Experimentally, undoped SnS0.8Se1.2 (alloy, P-3m1) has a band gap of 1.53 eV (300 K, piezoreflectance). A neutral Se-site vacancy (V<sub>Se</sub>) (site 2 of 6) in ordered SnS<sub>0.8</sub>Se<sub>1.2</sub> [P3m1, trigonal] (45-site supercell) was studied in DSH, where its calculated largest E<sub>g</sub> near the Fermi energy equals 1.417 eV and its calculated electronic gap between occupied and empty levels equals 1.417 eV.
Measurements on Ba2OTe (P4/nmm) find an optical gap of 3.0 eV (approximate value). Ba2OTe [P4/nmm] was studied in GGA-PBEsol, where its calculated largest E<sub>g</sub> near the Fermi energy equals 1.679 eV and its calculated electronic gap between occupied and empty levels equals 1.679 eV.